## tetragonal LaGa<sub>6</sub>Si in P4/mmm
BEEF-vdW results
formation enthalpy: -0.23 eV per atom

## cubic MgLaScCd in F-43m, +2% axial strain in the [100] direction
DFT (PBEsol) results
frequency of the lowest Γ-point optical mode (negative values denote imaginary frequencies): 95.96 cm^-1

## orthorhombic Ti<sub>2</sub>VSi<sub>3</sub> in Amm2, under biaxial strain of -0.8% in the (100) plane
PET-OMat-S (machine-learned potential) results
frequency of the lowest Γ-point optical mode (negative values denote imaginary frequencies): 153.2 cm^-1

## Ni3In2Sn in P6/mmm
r2SCAN+rVV10 results
DOS within ~0.2 eV of E<sub>F</sub>: 0.515 states/eV per atom

## orthorhombic vanadium(III) oxychloride (VOCl) in Pmmn
r2SCAN+D3(BJ) results
magnetic moment: 0.67 Bohr magnetons per atom

## orthorhombic Sn<sub>3</sub>Pb<sub>2</sub>Si<sub>3</sub> in Amm2, at p = 3 GPa
MACE-MPA-0 (machine-learned potential) results
remark: without LO-TO splitting
ω<sub>max</sub>(Γ): 373 cm^-1

## tetragonal Ti<sub>6</sub>Nb<sub>4</sub>CoPd in I4/mmm, under biaxial strain of +1% in the (110) plane
DFT (PBEsol) results
DOS within ~0.4 eV of E<sub>F</sub>: 1.263 states/eV per atom
strain energy per atom: 0.944 meV atom⁻¹
average in-plane normal stress (+ tensile, − compressive): 1.103 GPa

## indium antimonide (InSb)
r2SCAN meta-GGA results
longitudinal wave speed c<sub>L</sub> in a polycrystal: 3.624 km s⁻¹
polycrystalline shear wave velocity: 2.003 km s⁻¹
elastic Debye temperature θ<sub>D</sub>: 202.7 K
expt.: longitudinal speed of sound 3.8 km/s, transverse speed of sound 1.91 km/s (293 K), Debye temperature 202 K

## tetragonal HfTiAu<sub>2</sub> in P4mm
r2SCAN meta-GGA results
product of resistivity and electron mean free path in the ab plane: 12.33 10⁻¹⁶ Ω m²
ρλ product along [001]: 23.74 10⁻¹⁶ Ω m²

## rhombohedral SrPbCl<sub>4</sub> in R-3m, (1,1) superlattice
DFT (PBEsol) results
elastic Debye temperature θ<sub>D</sub>: 196.6 K

## orthorhombic HfPd<sub>3</sub>Au<sub>2</sub> in Cmmm
optB86b-vdW results
remark: doubtful: it includes the strain energy of another functional's geometry
formation enthalpy: -0.60 eV per atom

## cubic Si<sub>4</sub>C<sub>3</sub>Ge in P-43m, at p = 6 GPa
WC+SOC results
DOS within ~0.2 eV of E<sub>F</sub>: 0.134 states/eV per atom

## RhIr7 in Fm-3m
HSE06 hybrid DFT results
remark: without LO-TO splitting
ω<sub>max</sub>(Γ): 223 cm^-1

## orthorhombic MgCd<sub>3</sub>Te<sub>4</sub> in Pmm2
mBJ results
calculated band gap: 2.05 eV

## tetragonal Be<sub>2</sub>GeSiP<sub>4</sub> in I-4
HSE06 hybrid DFT results
electron effective mass m*: 0.33 m₀

## orthorhombic BaLaCuS<sub>2</sub>Te in Cmcm
HSE06 hybrid DFT results
cell volume per atom: 29.9 Å³ per atom

## monoclinic Cd<sub>2</sub>Zn<sub>3</sub>O<sub>5</sub> in Cm, +2.4% axial strain in the [100] direction
HSE06 hybrid DFT results
remark: without LO-TO splitting
ω<sub>max</sub>(Γ): 538 cm^-1

## tetragonal ZrTiGe in I4/mmm
HSE06 hybrid DFT results
DOS within ~0.4 eV of E<sub>F</sub>: 0.738 states/eV per atom
maximum phonon frequency at Γ (simulation cell): 330.6 cm^-1

## tetragonal Sc<sub>4</sub>AsS<sub>3</sub> in I4/mmm
optB86b-vdW results
calculated band gap: 0.00 eV

## Al2Te3 in Cc
DFT (PBEsol) results
frequency of the lowest Γ-point optical mode (negative values denote imaginary frequencies): 40.79 cm^-1
mean high-frequency relative permittivity: 8.775
long-wavelength refractive index n<sub>∞</sub> averaged over polarisation directions: 2.962

## monoclinic SnPtO<sub>4</sub> in P2/m
LAK results
calculated direct gap E<sub>g</sub>,dir: 0.577 eV

## AgPdIn2Bi2 in No. 22
r2SCAN meta-GGA results
cell volume per atom: 23.6 Å³ per atom

## ZrSiO4 in I-4m2
r2SCAN meta-GGA results
cell volume per atom: 11.4 Å³ per atom
expt.: ZrSiO4 (I41/amd): volume 10.91 Å³/atom (diffraction)

## rhombohedral Ga<sub>7</sub>Sb<sub>5</sub>As<sub>2</sub> in R3m, at p = 2 GPa
DFT (PBEsol) results
frequency of the lowest Γ-point optical mode (negative values denote imaginary frequencies): 26.94 cm^-1

## Sr2AuN in No. 166
HSE06 hybrid DFT results
cell volume per atom: 24.6 Å³ per atom
expt.: Sr2AuN (Cmcm): volume 23.61 Å³/atom (diffraction)

## ZrNbAl6 in Cmmm
LAK results
calculated band gap: 0.00 eV

## TaV in P4/mmm, 3 + 3 superlattice
r2SCAN meta-GGA results
intrinsic resistivity at 300 K: 31.9 μΩ-cm

## SnHgK2SSe3 in Cm, #8
DFT (PBEsol) results
electron effective mass m*: 0.18 m₀

## tetragonal ScCu<sub>2</sub>O<sub>4</sub> in I4<sub>1</sub>/a
MACE-MPA-0 (machine-learned potential) results
formation enthalpy: -1.74 eV per atom

## cubic aluminum nitride in F-43m, +1.5% axial strain along [111] at fixed cross-section
PBE0 results
calculated band gap: 5.23 eV
expt.: unstrained AlN (zinc blende, F-43m): band gap 5.34 eV (indirect)

## Li2RhSb in F-43m
SCAN results
calculated band gap: 0.00 eV

## alpha-quartz SiO2 in P3221
RS-DDH results
calculated band gap: 10.10 eV
expt.: band gap 9.0 eV (quartz, approximate)